Computed values

When BaTiO₂S in Pm, no. 6 (under uniaxial strain of -0.8% in the [010] direction) is calculated with PBEsol, the theoretical direct gap E_g,dir is 1.693 eV.
We ran SevenNet-0 (machine-learned potential) on PbSn3Ge4 in Amm2 and found that its isotropic shear modulus μ (Hill approximation) is 10.31 GPa and its E_VRH is 28.58 GPa.
We ran PBEsol on NaAgB₂Te₄ in I422, no. 97 and found that its volume is 22.4 A^3/atom.
When AlB5P6 in Amm2 is calculated with GFN1-xTB (tight binding), the volume is 17.6 A^3/atom.
When IrNiGe₂ in P2₁/m, no. 11 is calculated with PET-OMat-S (machine-learned potential), the lowest q = 0 optical phonon frequency ν_opt (minus sign if imaginary) is 74.14 cm⁻¹.
We ran HSE06 on Ni₄TiSiO₈ in F-43m, no. 216 (under uniaxial strain of +1.6% in the [001] direction) and found that its theoretical band-gap energy is 4.12 eV.
We ran PBE on Fe₂GaB₂ in Cmmm, no. 65 and found that its total magnetic moment per atom is 0.55 Bohr magnetons per atom.
We ran r2SCAN on Ag₂Cu₂Al in Immm, no. 71 (under biaxial strain of -1.2% in the (100) plane) and found that its density of electronic states g(E) within roughly 0.2 eV on either side of the Fermi level is 0.263 states/eV per atom, its strain energy is 2.216 meV per atom and its mean biaxial stress (tension positive) is -1.895 GPa.
We ran PBE+D3(BJ)+SOC on cubic strontium fluoride (under biaxial strain of +2% in the (110) plane) and found that its lowest q = 0 optical phonon frequency ν_opt (minus sign if imaginary) is 198.5 cm⁻¹.
We ran PBE+D3(BJ) on In₃GaS₄ in P3m1, no. 156 (remark: without LO-TO splitting) and found that its highest phonon wavenumber at q = 0 (without LO–TO splitting) is 309 cm⁻¹.
When NbN in Fm-3m is calculated with AM05, the density of electronic states g(E) within roughly 0.2 eV on either side of the Fermi level is 0.483 states/eV per atom.
When SnGe₂Se₃ in P-3m1, no. 164 (under biaxial strain of -0.5% in the (0001) plane) is calculated with MACE-MPA-0 (machine-learned potential), the volume is 24.1 A^3/atom.
When zincblende beryllium sulphide in F-43m, no. 216 is calculated with PBEsol+D3(BJ)-ATM, the theoretical band-gap energy is 2.86 eV. Experiment gives it a band gap of 5.5 eV.
When Ti₃AlC in Pm-3m, no. 221 is calculated with LDA, the formation enthalpy is -0.67 eV atom⁻¹.
When Ti₃CN₂ in Cmmm, no. 65 is calculated with LDA, the density of electronic states g(E) within roughly 0.4 eV on either side of the Fermi level is 0.352 states/eV per atom.
We ran HSE06@PBE on orthorhombic strontium zirconium oxide in Pnma, no. 62 and found that its theoretical band-gap energy is 5.61 eV.
We ran LDA on chromium(III) bromide in R-3, no. 148 (under biaxial strain of -1.5% in the (0001) plane) and found that its largest on-site spin moment is 2.737 μ_B. In experiments on unstrained CrBr3 (rhombohedral BiI3 type, R-3), the ordered moment is 2.83 μB (for Cr, polarized neutron diffraction).
When WMoSe₄ in P-6m2, no. 187 (under biaxial strain of +0.5% in the (0001) plane) is calculated with HSE06@PBE, the theoretical band-gap energy is 1.19 eV. Experimentally, Mo0.5W0.5Se2 (monolayer, P63/mmc) has an optical gap of 1.65 eV (monolayer, 12 K, photoluminescence).
We ran PBE+D3(BJ) on A-lanthanum(III) oxide (+3% biaxial strain parallel to (0001), zero out-of-plane strain) (remark: without LO-TO splitting) and found that its highest phonon wavenumber at q = 0 (without LO–TO splitting) is 420 cm⁻¹. Experimentally, unstrained La2O3 (P-3m1) has a highest zone-centre phonon of 408 cm⁻¹ (single crystal, Raman spectroscopy).
When MnZn in Pm-3m, no. 221 is calculated with PBE (remark: not the ground state), the mass density is 7.456 g cm⁻³, the average distance from each atom to its closest neighbor is 2.592 Å, the a-axis lattice constant is 2.992 Å and the ⟨d⟩ from the Mn site to its 8 NNs is 2.592 Å. As measured, it has a = 3.07 Å (diffraction).
We ran PBE on W₃Cr₂Si₃ in Cmcm, no. 63 and found that its a-axis lattice constant is 3.233 Å, its cell length b is 10.99 Å and its lattice parameter c is 12.36 Å.
When Ag2AuSn in Pmm2 is calculated with SevenNet-0 (machine-learned potential) (remark: without LO-TO splitting), the highest phonon wavenumber at q = 0 (without LO–TO splitting) is 132 cm⁻¹.
When SnPb₇S₂Se₆ in Pm, no. 6 is calculated with rSCAN (remark: doubtful), the orientationally averaged effective hole mass (harmonic average) is 0.129 m₀.
We ran SevenNet-0 (machine-learned potential) on SnC₂O₆ in C2, no. 5 and found that its isotropic shear modulus μ (Hill approximation) is 25.11 GPa, its E_VRH is 68.36 GPa, its Poisson's ratio (Voigt–Reuss–Hill average) is 0.361, its longitudinal sound velocity v_l (polycrystalline) is 5.233 km/s, its aggregate shear-wave velocity V_S is 2.437 km/s and its elastic Debye temperature θ_D is 374.1 K.